DFT results

At the DFT (r2SCAN) level, BaPbBeO4 [Pnma] shows a formation energy of -2.14 eV/atom.
According to hybrid DFT (HSE06), CaCu2S2 [P-3m1] has a calculated band gap of 2.38 eV.
At the r2SCAN+U level, tetragonal ReCr2O6 [P4_2/mnm, no. 136] shows a volume of 10.3 Å³/atom. As measured, ReCr2O6 (P42/mnm) has a volume of 10.22 Å³/atom (diffraction).
At the PBEsol+DMFT at 600 K level, orthorhombic NiNaO2 [Cmcm, no. 63] (double counting: following, kelvin: 600) shows a magnetic ions' share of the states at the poorer edge of that gap of 52 %.
At the r2SCAN+U level, monoclinic Al2VO8P [C2, no. 5] shows a calculated least direct gap of 4.13 eV.
According to DFT (r2SCAN), hexagonal In3CuNi2Th3 [P-62m, no. 189] has a formation energy of -0.47 eV/atom.
At the HSE06, on r2SCAN+rVV10's cells level, monoclinic Sr4SiI4 [P2_1/m, no. 11] shows a slope of the HSE06 band gap with pressure of -194 meV per GPa and a HSE06 gap's slope with the logarithm of the volume of 1.40 eV.
At the DFT (r2SCAN) level, cubic He2NiMoF6 [Fm-3m, no. 225] shows a density of 3.73 g/cm³ and a cohesive energy of 3.55 eV/atom.
According to r2SCAN+rVV10, trigonal ZrSiTe [P-3m1, no. 164] has a density of 5.88 g/cm³, a cohesive energy of 5.21 eV/atom and a states at Fermi level of 0.239 per eV per atom. Measurements on ZrSiTe (tetragonal, P4/nmm) find a density of 6.309 g/cm³ (X-ray density from lattice parameters).
At the DFT (r2SCAN) level, orthorhombic RhV [Cmmm, no. 65] shows a volume of 13.4 Å³/atom. In experiments on RhV (P4/mmm), the volume is 13.58 Å³/atom (diffraction).
At the DFT (r2SCAN) level, V4FePd5 [P4/m] shows a volume of 14.2 Å³/atom.
According to hybrid DFT (HSE06), trigonal InSiSe3 [P-31m, no. 162] has a calculated least direct gap of 2.11 eV.